Computed values

## CoFe (P21/m)
DFT (PBEsol) results
lattice parameter along the a axis: 2.436 angstrom
cell length b: 3.960 angstrom
c lattice constant: 4.649 angstrom
mass density: 8.644 g/cm³
mean distance to the closest neighbouring atom: 2.403 angstrom
interaxial angle β in the conventional cell: 100.5 deg
expt.: CoFe (phase not stated): density 8.3 g/cm³ (Permendur, nominal 50% Co)

## SrH2, (001) film, about 14 Å thick, with Cl for the outermost H
DFT (PBEsol) results
electron affinity (EA): 2.48 eV

## BiSbSTe2 (R3m), As_Te (next to 3 Bi and 3 S), +1% biaxial strain in the (0001) plane, 1/14 doping
PBE+D3(BJ) results
lattice parameter along the a axis: 4.239 angstrom

## low cristobalite (SiO2), (100) surface, film thickness 7.5 Å
r2SCAN+rVV10 results
surface energy γ: 0.82 J m⁻²
expt.: SiO2 (phase not stated): mean surface energy 0.287 J/m² (surface free energy in vacuo)

## WSiC2 (P63mc)
DFT (PBE) results
formation energy per atom: 0.29 eV per atom

## (010) CoNiB2 surface (Amm2), film thickness 8.8 Å
PET-OMat-S (machine-learned potential) results
surface energy γ: 2.73 J m⁻²

## orthorhombic GeS, isolated sheet, number of layers: 2
DFT-LDA results
remark: doubtful
cleaving energy: 0.57 J m⁻²

## (100) Co2Al3 surface (C2/m), film thickness 14.8 Å
DFT (PBE) results
remark: doubtful: the cells may differ in a second way, such as a distortion that only some of them made, so their differences needn't come from the stated change
N(E) within ~0.2 eV of EF: 0.556 states/eV per atom

## Pd2In3 (P-3m1)
DFT (PBE) results
N(E) within ~0.2 eV of EF: 0.320 states/eV per atom

## Li6Cl5Br (P2/m), v_Li^0 (site 4 of 4), 24-atom supercell
DFT (PBEsol) results
average outward movement of the atoms coordinating the defect site: 0.066 angstrom
largest host-atom relaxation distance: 0.212 angstrom

## HfO2 (P42/nmc), with +3% equibiaxial strain applied parallel to (001)
GW (G0W0@PBE) results
calculated largest gap near EF: 5.623 eV
calculated highest occupied to lowest unoccupied eigenvalue gap: 5.623 eV
expt.: unstrained HfO2 (monoclinic, P21/c): band gap 5.8 eV

## (11-20) Mg2AsI surface (R3m), film thickness 4.4 Å
LAK results
calculated lowest direct bandgap: 2.579 eV

## K2TaNbO6 (C2), N_O (site 1 of 5), on 1 of 18 sublattice sites
MACE-MPA-0 (machine-learned potential) results
remark: doubtful: the cells may differ in a second way, such as a distortion that only some of them made, so their differences needn't come from the stated change
substitution energy: 4.53 eV

## (11-20) HgZnS2 surface (P3m1), film thickness 3.9 Å
HSE06@PBE results
ionization potential: 6.80 eV

## TaMoS2Se2 (Pm), isolated sheet, number of layers: 2
rev-vdW-DF2 results
workfunction: 5.91 eV

## CrPSe4 (C2/m)
DFT-LDA results
mean atomic volume: 21.9 A^3/atom

## HfSn2S6 (C2/m), sheet, 1 layer
PBE+D3(BJ) results
hole eff. mass (directional harmonic avg.): 0.377 m_0

## Y3Sc4N7 (R3m), Pb substituting for Sc (site 2 of 4), 1 in 12
DFT (r2SCAN) results
remark: doubtful: the moment doesn't fit the electron count, so bands are partly filled on this k-mesh
net spin magnetic moment per cell: 0.625 Bohr magnetons
highest spin magnetic moment among all atomic sites: 0.096 Bohr magnetons

## Na4Ta2NbBiO12 (I4/mmm)
HSE06@PBE results
calculated band-gap energy: 2.66 eV

## InTe (R3m)
PBE+D3 results
remark: doubtful: the gap is so narrow that the bands may be inverted
electron effective mass m*: 0.05 m_0
expt.: InTe (tetragonal, I4/mcm): electron mass 0.09 m_e

## (001) Y5Ru2 surface (C2/c), film thickness 3.6 Å
DFT (PBE) results
remark: doubtful: it includes the strain energy of another functional's geometry
surface energy γ: 1.25 J m⁻²

## gamma-TiAl
DFT (r2SCAN) results
N(E) within ~0.2 eV of EF: 0.806 states/eV per atom
mean Fermi velocity ⟨vF⟩: 4.046 10⁵ m/s

## MoGe2 (Pnma)
DFT (PBEsol) results
lattice parameter along the a axis: 6.323 angstrom
cell length b: 3.435 angstrom
c lattice constant: 8.550 angstrom
expt.: a = 6.343, b = 3.451, c = 8.582 Å (diffraction, on the paper's own axes)

## Ba2PtLiAs2 (Amm2)
DFT (PBEsol) results
remark: doubtful
N(E) within ~0.4 eV of EF: 0.394 states/eV per atom